DFT results

Compound & Symmetry & experiment & Functional & Result \\
\hline
TiS2 & Pa-3 & TiS2 (C2/m): volume = 39.12 Å³/atom (diffraction) & LDA & mean atomic volume 17 A^3/atom \\
Sn5S2SeTe2 & I4mm & - & PBE & computed band gap E$_{g}$ 0.2 eV \\
monoclinic W$_{2}$MoGe$_{2}$Si$_{4}$ & C2/m & - & WC & computed band gap E$_{g}$ 0.0 eV \\
tetragonal CdCl$_{2}$ & I$\bar{4}$2d & - & PBE & incompressibility 4 GPa \\